Computed values

compound & symmetry & case & functional & result & expt. \\
\hline
CaPtH₆ & F4̄3m, cubic & - & r2SCAN & ρ 4.48 g/cm3; ΔE vs. competing phases -30 meV/atom; E_coh 3.20 eV/atom & - \\
HfMo₂O₈ & P4/nnc, tetragonal & - & PBE0 & formation energy from the elements -2.37 eV/atom & - \\
Ta₂B₃Se & P3̄m1, trigonal & - & vdW-DF3-opt2 & atomic volume 12.0 A^3/atom & - \\
LiTlSe & P4/nmm & - & r2SCAN & optical dielectric constant calculated with r2SCAN 7.93 & - \\
LaTh & P4/mmm, tetragonal & - & r2SCAN & formation energy from the elements 0.06 eV/atom & - \\
RbNaMg2F6 & R3 & - & r2SCAN, of the electrons alone, at long wavelengths & refraction index 1.419; birefringence Δn 0.001 & - \\
K₂TiS₃ & C2/c, monoclinic & - & r2SCAN+rVV10 & net magnetic moment μ 0.00 Bohr magnetons per atom & - \\
KAuSe & Cmme & - & r2SCAN+rVV10 & ρ 5.56 g/cm3; ΔE vs. competing phases 49 meV/atom; E_coh 3.23 eV/atom & - \\
NaLi₂Sb & F4̄3m, cubic & - & r2SCAN & atomic volume 21.1 A^3/atom & - \\
TlTaO₃ & Pm3̄m, cubic & - & r2SCAN & ρ 10.88 g/cm3; ΔE vs. competing phases 98 meV/atom; E_coh 6.09 eV/atom & - \\
2H ε-GaSe & - & - & r2SCAN+rVV10 & electron density-of-states effective mass 0.29 m0; electron effective mass in the lightest direction 0.24 m0; maximum directional electron effective mass 0.31 m0; energy of the next band above the CBM at the same k-point, relative to the CBM 0.85 eV; valence-band DOS effective mass 0.73 m0; effective hole mass mh* along the direction of smallest mass 0.15 m0 & hole mass 1.1 m_e (epsilon (AB stacking), in the basal plane, 85 K, ARPES); GaSe (hexagonal, P63/mmc): electron mass 0.5 m_e (in the basal plane) \\
LiCu₂VO₄ & I4̄, tetragonal & temperature: 900, carriers: electrons, doping: 19 & AMSET in r2SCAN with spin-orbit coupling & thermoelectric power from AMSET for 10¹⁹ electrons/cm³ at 900 K -574 uV/K & - \\
ZnTi₃Nb₂O₁₂ & Cmmm, orthorhombic & - & r2SCAN & atomic volume 10.9 A^3/atom & - \\
LaCu2N2 & I-4m2 & no spin & r2SCAN & ρ 6.64 g/cm3; E_coh 4.62 eV/atom; DOS at EF 0.835 per eV per atom & - \\
La₂YAl & Cmcm, orthorhombic & - & r2SCAN & formation energy from the elements -0.23 eV/atom & - \\
RbPb₂SbTe & R3m, rhombohedral & - & r2SCAN+rVV10 & net magnetic moment μ 0.00 Bohr magnetons per atom & - \\